{"formula": "Ge2SbInTe5", "sg": "P3m1", "case": "P3m1 order with 20% unlike pairs", "xc": "r2SCAN+rVV10", "volume per atom [Å3/atom]": 29.4}
{"formula": "δ-NbN", "xc": "rSCAN", "electronic DOS in a window of about ±0.2 eV centered on the Fermi energy [states/eV per atom]": 0.459, "average electron speed at the Fermi level [10⁵ m/s]": 8.829}
{"formula": "ScTiN2 (scandium titanium nitride)", "sg": "P4/mmm", "xc": "r2SCAN meta-GGA", "a-axis length [angstrom]": 3.091, "unit cell dimension c [angstrom]": 4.357, "density ρ [g/cm3]": 4.819, "average distance from each atom to its closest neighbor [angstrom]": 2.178, "shortest Ti–neighbor distance in the first coordination shell [angstrom]": 2.178, "longest Ti–neighbour distance in the first coordination sphere [angstrom]": 2.186}
{"formula": "Nb3Fe3Ga2C2 (niobium iron gallium carbide)", "sg": "P-4m2", "case": "on the lattice of Cr3Fe3Ga2C2", "xc": "DFT (PBE)", "electronic DOS in a window of about ±0.2 eV centered on the Fermi energy [states/eV per atom]": 0.728}
{"formula": "LaYAl2O6 (lanthanum yttrium aluminum oxide)", "sg": "P-3m1", "xc": "DFT (PBE)", "conduction-band effective mass [m₀]": 0.40}
{"formula": "La2ScGaO6 (lanthanum scandium gallium oxide)", "sg": "P4/mmm", "xc": "DFT (PBEsol)", "conduction-band effective mass [m₀]": 0.59}
{"formula": "R-phase BiFeO3", "case": "+2.4% biaxial strain in the (0001) plane", "xc": "DFT (PBEsol)", "volume per atom [Å3/atom]": 12.4, "measured": "unstrained BiFeO3 (R3c): volume 12.36 Å³/atom (296 K, diffraction)"}
{"formula": "SnSi5C6", "sg": "C2", "xc": "GFN1-xTB (tight binding)", "remark": "doubtful", "conduction-band effective mass [m₀]": 0.43}
{"formula": "Hg2STe", "sg": "P3m1", "case": "on the lattice of Cd2STe", "xc": "DFT (PBE)", "average distance from each atom to its closest neighbor [angstrom]": 2.647, "average of the 4 shortest interatomic distances from the Hg site [angstrom]": 2.729}
{"formula": "WC-type HfS", "xc": "MACE-MPA-0 (machine-learned potential)", "bulk modulus B_0 [GPa]": 164}
{"formula": "ZrTiS4 (zirconium titanium sulfide)", "sg": "P-3m1", "case": "+5.4% shear strain between [0001] and [1-100]", "xc": "r2SCAN meta-GGA", "computed bandgap energy [eV]": 0.29}
{"formula": "TaN (tantalum nitride)", "sg": "I41md", "case": "+2% biaxial strain in the (001) plane, other dimensions held", "xc": "GLLB-SC", "m_h* (harmonic average over directions) [m₀]": 0.231}
{"formula": "Cr3TiN (chromium titanium nitride)", "sg": "R-3m", "xc": "DFT-LDA", "electronic DOS in a window of about ±0.4 eV centered on the Fermi energy [states/eV per atom]": 1.349, "maximum site-projected spin moment [μ_B]": 0.007}
{"formula": "Eu2OTe", "sg": "R-3m", "case": "+2.4% uniaxial strain along [11-20]", "xc": "DFT (PBE)", "volume per atom [Å3/atom]": 24.3}
{"formula": "AuCu3-type ScIn3", "sg": "Pm-3m", "xc": "DFT (PBE)", "bulk modulus B_0 [GPa]": 56}
{"formula": "NiCo2Al6 intermetallic", "sg": "P4/mmm", "case": "at 4 GPa", "xc": "PET-OMat-S (machine-learned potential)", "volume per atom [Å3/atom]": 14.5}
{"formula": "Ga3AlO6", "sg": "R3", "case": "-0.75% uniaxial strain along [0001]", "xc": "HSE06@PBE", "computed bandgap energy [eV]": 5.09, "measured": "Al0.5Ga1.5O3 (alloy, monoclinic beta, C2/m): band gap 5.15 eV (film, XPS energy loss onset)"}
{"formula": "Cu2PtWO6 (copper platinum tungsten oxide)", "sg": "R-3", "xc": "PET-OMat-S (machine-learned potential)", "shear modulus (VRH average) [GPa]": 70.14, "VRH Young's modulus [GPa]": 187.0}
{"formula": "NbMoCo4", "sg": "F-43m", "case": "-2.4% biaxial strain in the (001) plane", "xc": "DFT (PBEsol)", "electronic DOS in a window of about ±0.2 eV centered on the Fermi energy [states/eV per atom]": 1.719, "ΔE vs. the undeformed cell [meV per atom]": 18.84, "average in-plane stress (tensile positive) [GPa]": -10.87}
{"formula": "CrMn2Fe3Ge2 (chromium manganese iron germanide)", "sg": "R3m", "xc": "DFT (PBE)", "maximum site-projected spin moment [μ_B]": 2.650}
{"formula": "SbFeO3", "sg": "R3c", "xc": "PBE+U", "m_h* (harmonic average over directions) [m₀]": 1.727, "maximum site-projected spin moment [μ_B]": 4.170}
{"formula": "Pb2TiZrO6 (lead titanium zirconium oxide)", "sg": "Pmm2", "xc": "DFT-LDA", "formation energy [eV/atom]": -2.71}
{"formula": "ZrTiSi2 (zirconium titanium silicide)", "sg": "Pmc21", "xc": "DFT (PBE)", "formation energy [eV/atom]": -0.82}
{"formula": "IrPdGe (iridium palladium germanide)", "sg": "P-62m", "xc": "DFT-LDA", "remark": "doubtful: it includes the strain energy of another functional's geometry", "formation energy [eV/atom]": -0.22}
{"formula": "SrSe (strontium selenide)", "sg": "Fm-3m", "case": "+3.6% shear strain between [001] and [110]", "xc": "GW (G0W0 from PBE)", "computed lowest direct band-gap energy E_dir [eV]": 3.936, "measured": "unstrained SrSe (NaCl type, Fm-3m): smallest direct gap 4.47 eV (single crystal, 2 K, direct gap at X point)"}
{"formula": "SnSi4Ge5", "sg": "I-4", "xc": "DFT (PBEsol)", "formation energy [eV/atom]": 0.03}
{"formula": "LuH3O3", "sg": "P63", "case": "-1.5% biaxial strain in the (11-20) plane", "xc": "PET-MAD-S 1.6 (machine-learned potential)", "ΔE vs. the undeformed cell [meV per atom]": 1.760, "average in-plane stress (tensile positive) [GPa]": -2.241}
{"formula": "wurtzite CuCl", "sg": "P63mc", "xc": "GW (G0W0 from PBE)", "computed bandgap energy [eV]": 1.65, "measured": "CuCl (zincblende, F-43m): band gap 3.42 eV (4 K, exciton absorption series)"}
{"formula": "Cd4Te3Se", "sg": "P-43m", "xc": "DFT (PBEsol)", "computed lowest direct band-gap energy E_dir [eV]": 0.504}
{"formula": "HfWTi2O8", "sg": "Pmmm", "xc": "DFT (PBEsol)", "remark": "doubtful", "electronic DOS in a window of about ±0.4 eV centered on the Fermi energy [states/eV per atom]": 0.400, "spin polarization around the Fermi energy [%]": 31.01}
{"formula": "InGaAlAs3 (indium gallium aluminum arsenide)", "sg": "P3m1", "xc": "DFT (PBEsol)", "computed lowest direct band-gap energy E_dir [eV]": 0.162}
{"formula": "InAlSe3 (indium aluminum selenide)", "sg": "P63/mmc", "xc": "revPBE+D3(BJ)", "volume per atom [Å3/atom]": 23.7}